Computed values

SiO2 [P6322], -2.4% uniaxial strain along [0001] by PET-OMat-S (machine-learned potential) → E(ε) − E(0) 6.133 meV/atom, tension-positive uniaxial stress -5.023 GPa
Al4N2AsSb [Pmm2], +1% biaxial strain in the (100) plane by GGA-PBEsol (remark: doubtful: the k-mesh, or the interpolation on it, may be too coarse) → E(ε) − E(0) 1.846 meV/atom, mean in-plane stress σ_∥ (positive = tensile) 0.750 GPa
ZnRhMg5 [P4/mmm] by HSE12s → lowest ω_opt(Γ) (< 0 if imaginary) 98.96 cm^-1
TiS [P-6m2], at 16 GPa by vdW-DF3-opt2 → cell volume per atom 13.4 Å3/atom; vs measured: TiS (R-3m) at ambient pressure: volume = 14.86 Å³/atom (diffraction)
Tl2PuCl6 [P-3m1] by r²SCAN → formation energy -1.73 eV/atom
monoclinic MoTe2 by rev-vdW-DF2 → calculated bandgap 0.00 eV; vs measured: MoTe2 (P21/m): band gap = 0.01 eV (film, 1 layer, Arrhenius fit of resistance near charge neutrality)
ScBiIn2O6 [P-6m2] by GGA-PBEsol → formation energy -1.94 eV/atom
Lu2Ca2O5 [P4/mmm] by LDA (remark: doubtful) → directionally averaged hole effective mass (harmonic mean) 1.636 m_0
AlZnTi [P63/mmc], +2% uniaxial strain along [1-100] by BLYP (remark: doubtful) → average DOS within approximately ±0.2 eV of the Fermi level 0.523 states/eV per atom
TaFePt2 [I4/mmm], spins parallel by GGA-PBEsol → unit-cell parameter a 3.828 Å, lattice constant c 7.897 Å, density ρ 18.00 g cm⁻³, nearest-neighbor distance averaged over all atoms 2.706 Å
Zr4Au4AlGa3 [P-43m], +3% uniaxial strain along [001], other dimensions held by LDA+SOC → E(ε) − E(0) 10.34 meV/atom, tension-positive uniaxial stress 5.434 GPa
IrSr2O4 [I4/mmm], at 15 GPa by r²SCAN → average DOS within approximately ±0.2 eV of the Fermi level 0.458 states/eV per atom